Calculated properties

Compound & Space group & System & Functional & Remark & Result & observed \\
\hline
orthorhombic CdCu$_2$SiS$_2$Se$_2$ & Fmm2, no. 42 & - & HISS & - & calculated E$_g$^dir 2.393 eV; hole effective mass m$_h$* harmonically averaged over directions 0.546 m0 & - \\
InAl3P2Sb2 & P3m1 & - & HSE06 & - & conduction-band effective mass 0.22 m0 & - \\
tetragonal AlCoIrTa & P4mm, no. 99 & Ti substituting for Ta, 1-in-8 replacement & r²SCAN+SOC & doubtful: it includes the strain energy of another functional's geometry & substitution energy -0.30 eV & - \\
orthorhombic Nb$_3$B$_4$ & Immm, no. 71 & - & PBEsol & - & D(E) averaged from about 0.4 eV below to about 0.4 eV above E$_F$ 0.297 states/eV per atom & - \\
cubic dimagnesium silicide & - & - & PET-OMat-S (machine-learned potential) & - & formation energy -0.15 eV atom⁻¹ & formation enthalpy -63.59 kJ/mol, or -0.2197 eV/atom (cubic) \\
Mo4Se3Te5 & Pm & S substituting for Se (site 1 of 3), 1 in 6 & vdW-DF-C09 & doubtful: it includes the strain energy of another functional's geometry & substitution energy -0.61 eV & - \\
GaB4P5 & R3m & neutral B vacancy (site 3 of 4), 40-atom cell & LDA & - & D(E) averaged from about 0.4 eV below to about 0.4 eV above E$_F$ 0.150 states/eV per atom & - \\
Cd2OSe & I-42d & (110) surface, 7.9 Å film & HISS & - & calculated electronic band gap 2.15 eV & - \\
rock-salt cadmium(II) selenide & - & Co substituting for Cd, 1-in-16 replacement & r2SCAN & - & unit cell dimension a 5.668 Å; avg. dopant–NN distance (6 neighbors) 2.500 Å; per-atom volume change ΔV/V$_0$ -1.228 % & - \\
chalcopyrite cadmium silicon diarsenide & - & Sn substituting for Cd, 1-in-8 replacement & r2SCAN & - & unit cell dimension a 5.990 Å; unit-cell parameter c 10.84 Å; avg. dopant–NN distance (4 neighbors) 2.766 Å; per-atom volume change ΔV/V$_0$ 1.552 % & - \\
inverse trirutile V$_2$WO$_6$ & - & - & HSEsol & - & net μ$_{spin}$ per cell 8 Bohr magnetons; largest atomic spin magnetic moment 1.620 Bohr magnetons & ordered moment 0.9 μB (for V, neutron powder diffraction) \\
rhombohedral Sb$_4$Te$_3$ & R-3m, no. 166 & Nb substituting for Sb (6-fold site), 1-in-28 replacement & CAM-B3LYP & doubtful & calculated largest energy gap near the Fermi level 1.673 eV; calculated HOMO-LUMO energy gap ΔE$_{HL}$ 1.673 eV; net μ$_{spin}$ per cell 4 Bohr magnetons & - \\
Li4Nb4S7O & Cm & - & MACE-MPA-0+D3(BJ) (machine-learned potential) & - & formation energy -1.49 eV atom⁻¹ & - \\
rhombohedral Ga$_2$CaAsPO$_7$ & R3, no. 146 & - & r2SCAN & - & conduction-band effective mass 1.96 m0 & - \\
tetragonal Au$_2$Ba & I4$_1$/amd, no. 141 & (110) facet, film 6.3 angstroms in thickness & PBEsol & - & work function 3.02 eV & - \\
alpha-silver gallate & R-3m, no. 166 & - & HSE06 & - & unit cell dimension a 2.997 Å; unit-cell parameter c 18.56 Å & a = 2.989, c = 18.523 Å (3-layer polytype, powder XRD) \\
Ba6Ni5O15 & R32 & Mg substituting for Ni (site 3 of 3), 1 in 5 & MN12-SX & - & calculated largest energy gap near the Fermi level 2.957 eV; calculated HOMO-LUMO energy gap ΔE$_{HL}$ 2.957 eV; net μ$_{spin}$ per cell 0.000 Bohr magnetons; largest atomic spin magnetic moment 0.000 Bohr magnetons & - \\
tetragonal CuAg$_9$ & P4/mmm, no. 123 & (101) facet, film 8.5 angstroms in thickness & HSE06 & - & calculated electronic band gap 0.00 eV & - \\
monoclinic Bi$_2$In$_2$Au$_3$ & C2/m, no. 12 & (110) facet, film 12.2 angstroms in thickness & mBEEF & doubtful: it includes the strain energy of another functional's geometry & surface energy γ 0.31 J/m2 & - \\
wurtzite ZnTe & P63mc & Fe substituting for Zn, 5.56% Fe & PBEsol+DMFT & - & largest screened d-shell local moment in the paramagnetic phase 3.848 Bohr magnetons; maximum short-time (τ = 0) d-shell moment 3.876 Bohr magnetons & - \\
trigonal PdCa$_2$ & P31m, no. 157 & Ni substituting for Pd (site 2 of 2), 1-in-9 replacement & MACE-MPA-0 (machine-learned potential) & - & substitution energy 1.53 eV & - \\
orthorhombic GaRu$_2$La$_5$ & Fmmm, no. 69 & Ca substituting for La (site 1 of 3), 1-in-20 replacement & HSE06 & - & substitution energy 0.39 eV & - \\
B2 AlIr & Pm-3m, no. 221 & Pb substituting for Ir, 1-in-16 replacement & HSE06 & - & D(E) averaged from about 0.4 eV below to about 0.4 eV above E$_F$ 0.199 states/eV per atom & - \\
tetragonal Al$_3$NiCo$_2$ & P4/mmm, no. 123 & (110) facet, film 8.0 angstroms in thickness & HSE06 & - & D(E) averaged from about 0.2 eV below to about 0.2 eV above E$_F$ 0.338 states/eV per atom & - \\
orthorhombic Cu$_2$GeSeTe$_2$ & Imm2, no. 44 & (010) facet, film 12.3 angstroms in thickness & PBEsol & - & surface energy γ 0.36 J/m2 & - \\
tetragonal Hg$_4$CdTe$_5$ & I-4m2, no. 119 & (100) facet, film 6.9 angstroms in thickness & PET-OMAD-S+D3(BJ) (machine-learned potential) & - & surface energy γ 0.41 J/m2 & - \\
CaYCuTe3 & P21/m & - & HSE06 & - & calculated electronic band gap 1.15 eV & - \\
tetragonal CuCa$_3$ & P4/mmm, no. 123 & Zr substituting for Ca (12-fold site), 1-in-24 replacement & r2SCAN & - & unit cell dimension a 3.620 Å; unit-cell parameter c 9.451 Å; avg. dopant–NN distance (12 neighbors) 3.737 Å; per-atom volume change ΔV/V$_0$ -2.764 % & - \\
monoclinic VTi$_2$WC$_4$ & C2/m, no. 12 & (010) facet, film 7.5 angstroms in thickness & HSEsol & doubtful: it includes the strain energy of another functional's geometry & surface energy γ 3.65 J/m2 & - \\
tetragonal In$_2$BaO$_4$ & I4$_1$/amd, no. 141 & P substituting for O, 1-in-16 replacement & WC & doubtful: it includes the strain energy of another functional's geometry & substitution energy 4.65 eV & - \\
trigonal Co$_2$Rh$_7$ & P-31m, no. 162 & - & r2SCAN & not the ground state & net magnetic moment μ 0.85 μB/atom & - \\
monoclinic Sn$_6$Cu$_3$Co & P2$_1$/c, no. 14 & (001) facet, film 13.7 angstroms in thickness & LDA & - & work function 4.31 eV & - \\